First-principles data

C4H10N12O2 [Cc] / r2SCAN+rVV10 / volume: 9 Å³ per atom [experiment: volume 9.52 Å³/atom (296 K, diffraction)]
Sc6Sn2C [Fm-3m] / r2SCAN / volume: 21 Å³ per atom
Cs3CeY3Se8 [R-3m] / r2SCAN+rVV10 / volume: 34 Å³ per atom
Sc6P5 [C2/m] / r2SCAN / volume: 20 Å³ per atom
CaIr4As12 [Im-3] / r2SCAN / volume: 19 Å³ per atom
Ta4C3 [R3m] / r2SCAN / volume: 12 Å³ per atom
V6Mo3Cr [P2_1/m] / r2SCAN / volume: 14 Å³ per atom
VMnFeAl [F-43m] / r2SCAN / volume: 13 Å³ per atom